Computed values

| compound | space group | system | functional | volume [Å³/atom] | observed |
|---|---|---|---|---|---|
| ScIrCoGa | F-43m | - | r2SCAN meta-GGA | 14 | - |
| Al2GaB2P5 | Cm | +1.5% uniaxial strain along [010] | DFT (PBEsol) | 17 | - |
| Si3C2 | Cm | -1.6% biaxial strain parallel to (001) | GFN1-xTB (tight binding) | 13 | - |
| VZn3 | P63/mmc | - | DFT (PBEsol) | 13 | VZn3 (Pm-3m): volume = 14.24 Å³/atom (diffraction) |
| Ti2AgCu | P4mm | - | PET-OMat-S (machine-learned potential) | 16 | - |
| wurtzite ZnTe | P63mc | - | bond-order (force field) | 27 | volume = 27.59 Å³/atom (diffraction) |
| gray antimony (Sb) | - | -0.5% biaxial strain parallel to (11-20) | PBEsol+SOC | 30 | unstrained Sb (R-3m): volume = 30.14 Å³/atom (diffraction) |
| Mg4YSc3Ir2 | Amm2 | -2.25% biaxial strain parallel to (010) | MS-B86bl | 22 | - |
| Rb2AgBr3Cl | Amm2 | - | r2SCAN+rVV10 | 35 | - |
| Fe4PdPt3 | C222 | - | SevenNet-l3i5 (machine-learned potential) | 14 | - |
| LiGaSe2 | I-42d | - | WC | 23 | LiGaSe2 (Pna21): volume = 22.98 Å³/atom (diffraction) |
| Ba3ZrTi2O9 | P-3m1 | - | r2SCAN meta-GGA | 13 | - |
| Cd2HfO4 | C2/m | - | HSE06 hybrid DFT | 14 | - |
| Zr4CN2 | I-4m2 | - | DFT (PBEsol) | 14 | - |
| LaAuGa6 | P4/mmm | +2% biaxial strain parallel to (100) | PET-OMat-S (machine-learned potential) | 21 | - |
| TaSiC2 | P63mc | - | r2SCAN meta-GGA | 12 | - |
| ordered Mg0.2Hg0.2Zn0.6S0.6Te0.4 | Cm | - | optPBE-vdW | 26 | - |
| BaTeS2 | P4mm | - | DFT (PBEsol) | 27 | - |
| MgSe | P42/mnm | +1.6% biaxial strain in the (100) plane | r2SCAN+D3(BJ) | 27 | - |
| ordered Ga0.5Al0.5BP2 | Pm | -2.4% biaxial strain parallel to (100) | DFT (PBEsol) | 15 | - |
| SnGeAs2 | I-42d | - | DFT-LDA | 23 | - |
| Ca2Cu3Si | R-3m | - | SG4 | 17 | - |
| Ti3Ir | Cmcm | - | optPBE-vdW | 16 | Ti3Ir (Pm-3n): volume = 15.71 Å³/atom (diffraction) |
| TaIrNiAl | R3m | - | HISS | 14 | - |